Calculated properties

* orthorhombic YLaO$_3$, at p = 3 GPa: DFT (PBEsol) cell volume per atom 14.7 A^3/atom
* CsPbCO3F (P-6m2), +1.5% biaxial strain in the (0001) plane, other dimensions held: PBEsol+SOC softest optical mode frequency at q = 0 (negative if unstable) -91.51 cm^-1
* Ag$_3$PSe$_4$ (P-43m): DFT (PBEsol) cell volume per atom 24.3 A^3/atom
* Al$_2$AgPtTi$_2$ (P-6m2): PBEsol+SOC density of states within about 0.2 eV of the Fermi energy 0.823 states/eV per atom
* Ca2SrBaP2O (I4mm): MS2 m$_e$* 0.28 m_e
* Ga2 S1 Sb2 Se1 Te4 (P2/m): HSE06+D3(BJ) G$_{Hill}$ 20.28 GPa, Hill-averaged Young's modulus 52.53 GPa, Poisson's ratio (Voigt–Reuss–Hill average) 0.295
* GaZn$_2$AgBa (Imm2), at p = 3 GPa: DFT (PBEsol) (remark: without LO-TO splitting) highest-frequency Γ mode without LO–TO splitting 193 cm^-1
* NbLaBa$_2$O$_6$ (C2/m), -1% axial strain in the [100] direction: DFT (PBEsol) cell volume per atom 15.8 A^3/atom; vs lab value: unstrained NbLaBa2O6 (C2/m): volume 16.10 Å³/atom (diffraction)
* Sc$_6$SiGeC$_2$ (Fm-3m), (001) in-plane biaxial strain of -0.8%: SevenNet-0 (machine-learned potential) cell volume per atom 17.0 A^3/atom
* AgRuO$_3$ (Pmmm): MACE-MPA-0 (machine-learned potential) G$_{Hill}$ 39.50 GPa, Hill-averaged Young's modulus 106.3 GPa, Poisson's ratio (Voigt–Reuss–Hill average) 0.345, polycrystalline longitudinal sound velocity 4.926 km/s, aggregate shear-wave velocity V$_S$ 2.395 km/s, elastic Debye temperature θ$_D$ 346.2 K
* MoNiGa (I4mm): DFT (PBEsol) (remark: without LO-TO splitting) highest-frequency Γ mode without LO–TO splitting 243 cm^-1
* Cd2MgSeTe2 (P3m1): PET-OMAD-S (machine-learned potential) G$_{Hill}$ 12.87 GPa, Hill-averaged Young's modulus 34.97 GPa, elastic constant C$_{11}$ 62.73 GPa, elastic constant C$_{12}$ 32.34 GPa, elastic constant C$_{13}$ 29.22 GPa, elastic constant C$_{33}$ 65.27 GPa
* BaAl2AgGe (I4mm): PET-MAD-S 1.6 (machine-learned potential) incompressibility 57 GPa
* Ru$_2$SrO$_6$ (P-31m), under biaxial strain of +1.6% in the (10-10) plane, other dimensions fixed: r2SCAN meta-GGA (remark: without LO-TO splitting) highest-frequency Γ mode without LO–TO splitting 660 cm^-1; vs lab value: unstrained Ru2SrO6 (layered hexagonal, Ru honeycomb, P-31m): highest zone-centre phonon 632.5 cm⁻¹ (powder, 300 K, polarized Raman)
* Bi$_2$SnHg (I-42d): HSE06 hybrid DFT density of states within about 0.4 eV of the Fermi energy 0.135 states/eV per atom
* NaK$_2$RbCl$_4$ (P2/m): DFT-LDA m$_e$* 0.41 m_e
* MoTaSi (Cmcm): MACE-MPA-0 (machine-learned potential) G$_{Hill}$ 86.35 GPa, Hill-averaged Young's modulus 232.1 GPa, Poisson's ratio (Voigt–Reuss–Hill average) 0.344, polycrystalline longitudinal sound velocity 5.778 km/s, aggregate shear-wave velocity V$_S$ 2.819 km/s, elastic Debye temperature θ$_D$ 377.9 K
* Sn$_4$S$_5$ (I4/m): DFT (PBEsol) cell volume per atom 23.8 A^3/atom
* CdHf$_2$C (R-3m): SCAN+rVV10 cell volume per atom 16.9 A^3/atom
* MgSbTe$_2$Br (C2/m): DFT-LDA m$_e$* 0.19 m_e
* In2GaAlP4 (Cm, no. 8), under biaxial strain of -3.6% in the (100) plane: M06 calculated smallest direct gap 2.282 eV
* CsRb2WO3F3 (R3): DFT-LDA ΔH$_f$ -2.80 eV per atom
* Mo$_6$Ta$_2$TiZr (Amm2): optB86b-vdW calculated energy gap 0.00 eV
* LaScSe2 (P4/mmm): DFT-LDA density of states within about 0.2 eV of the Fermi energy 0.689 states/eV per atom, mean carrier speed at the Fermi energy 5.466 10⁵ m/s